DFT results

| Formula | Symmetry | Case | Functional | Result | experiment |
|---|---|---|---|---|---|
| CsC8 | P6/mmm | - | DFT (r2SCAN) | mass density 2.96 g cm⁻³; ΔE vs. competing phases -20 meV per atom; cohesive energy 6.92 eV per atom; density of states at the Fermi energy 0.21 per eV per atom | - |
| WC-type NbN | P-6m2 | - | DFT-PBEsol | modulus of rigidity 226 GPa; Young's modulus 555 GPa | NbN (hexagonal epsilon-NbN, P63/mmc): shear modulus = 200.5 GPa (ceramic, 300 K, ultrasonic interferometry); NbN (hexagonal): Young's modulus = 480 GPa |
| Mg5SnV12O36 | C2/m | (110) surface | DFT (r2SCAN) | surface energy σ 0.75 J/m^2 | - |
| Lu<sub>4</sub>Co<sub>7</sub>Ga | P-3m1 | - | DFT (r2SCAN) | modulus of rigidity 25 GPa; Young's modulus 71 GPa | - |
| TiNbHgB<sub>3</sub> | P-3m1 | - | DFT (r2SCAN) | ΔE<sub>f</sub> -0.73 eV per atom | - |
| CsBiTe<sub>2</sub> (10-14) surface | R-3m | - | r2SCAN+rVV10 | E<sub>vac</sub> − E<sub>VBM</sub> 4.46 eV | - |
| Zn<sub>9</sub>In(CN<sub>2</sub>)<sub>10</sub> | P1 | nonmagnetic calculation | DFT (r2SCAN) | atomic volume 13.2 Å3/atom | - |
| Au<sub>4</sub>Ge<sub>5</sub>P<sub>3</sub> | P1 | - | DFT (r2SCAN) | atomic volume 20.6 Å3/atom | - |